{"compound": "HfTi3Si3Ge", "space_group": "Pm", "method": "PET-OMAD-S (machine-learned potential)", "formation energy [eV per atom]": -0.81}
{"compound": "Al2Cd", "space_group": "I4/mmm", "method": "PET-OMAD-S (machine-learned potential)", "formation energy [eV per atom]": 0.09}
{"compound": "PbSnSeS", "space_group": "C2", "method": "PET-OMAD-S (machine-learned potential)", "formation energy [eV per atom]": -0.49}
{"compound": "Al5GaSe6", "system": "sheet", "method": "DFT-PBE", "formation energy [eV per atom]": -0.70}
{"compound": "Ta2NbSi6", "space_group": "C222", "method": "DFT-PBE", "formation energy [eV per atom]": -0.50}
{"compound": "Al4PSb2As", "space_group": "Pmm2", "method": "DFT-PBEsol", "formation energy [eV per atom]": -0.26}
{"compound": "monoclinic Cu2GeS3", "space_group": "Cc", "experimental value": "formation enthalpy -213.7 kJ/mol, or -0.3691 eV/atom (298 K, EMF with Cu4RbCl3I2 solid electrolyte)", "method": "PW91", "remark": "doubtful: it includes the strain energy of another functional's geometry", "formation energy [eV per atom]": -0.33}
{"compound": "NaLi3TiSe4", "space_group": "P-43m", "method": "MACE-MPA-0 (machine-learned potential)", "formation energy [eV per atom]": -1.22}
{"compound": "CdZnTe2", "space_group": "P3m1", "method": "DFT-PBE", "formation energy [eV per atom]": -0.44}
{"compound": "TiSnS4", "space_group": "C2/m", "method": "DFT (LDA)", "remark": "doubtful: it includes the strain energy of another functional's geometry", "formation energy [eV per atom]": -0.91}
{"compound": "SnSiGe2", "space_group": "I-42d", "method": "DFT-r2SCAN", "formation energy [eV per atom]": 0.04}
{"compound": "Cs2InBiBr6", "space_group": "Fm-3m", "method": "DFT-PBE", "formation energy [eV per atom]": -1.30}
{"compound": "Ge18SnC5", "space_group": "P31m", "method": "LAK", "remark": "doubtful: it includes the strain energy of another functional's geometry", "formation energy [eV per atom]": 0.56}
{"compound": "Li2ScTa", "space_group": "Pmm2", "method": "DFT-PBE", "formation energy [eV per atom]": 0.40}
{"compound": "Sn3Si", "space_group": "P3m1", "method": "DFT-PBE", "formation energy [eV per atom]": 0.13}
{"compound": "InGaAl2Se6", "space_group": "Pm", "method": "DFT-PBEsol", "formation energy [eV per atom]": -0.63}